Simulation summary

| Formula | Space group | Case | experimental value | Functional | Result |
|---|---|---|---|---|---|
| Li4OI2 | I4/mmm | sheet, 3 layers | - | MACE-MPA-0+D3(BJ) (machine-learned potential) | cleaving energy 0.50 J/m² |
| AgCuS | Pnma | P substituting for S, 1 in 8 | - | PET-OMat-S (machine-learned potential) | energy of substitution 0.46 eV |
| ordered AlP₀.₇₅As₀.₂₅ | Amm2 | carbon replacing arsenic (C_{As}), (001)-oriented, in-plane biaxial strain of -1.2%, 1 of 4 sites doped | - | PBE+D3 | theoretical widest gap in the density of states around E_F 1.383 eV; theoretical HOMO-LUMO gap 0.000 eV |
| tetragonal SnO | - | atomically thin sheet, 2 ML | SnO (P4/nmm): optical gap 4.2 eV (nanostructure, 1 layer, electron energy-loss onset) | LDA | theoretical E_g 1.16 eV |
| famatinite-type Cu₃SbSe₄(100) | - | 5.6 Å slab | - | WC | WF 5.15 eV |
| NaBiTi₂O₆ | R3 | indium replacing titanium (In_{Ti}) (3-fold site), substituted fraction x = 1/8 | - | MACE-MPA-0 (machine-learned potential) | energy of substitution 5.40 eV |
| ordered Zr₀.₅Ti₀.₅S₂ | P-3m1 | - | - | HSE06 | theoretical widest gap in the density of states around E_F 0.754 eV; theoretical HOMO-LUMO gap 0.754 eV |
| ordered SnS₁.₅Se₀.₅ | Cm | - | - | r2SCAN+D3(BJ) | average interlayer spacing 6.035 Å |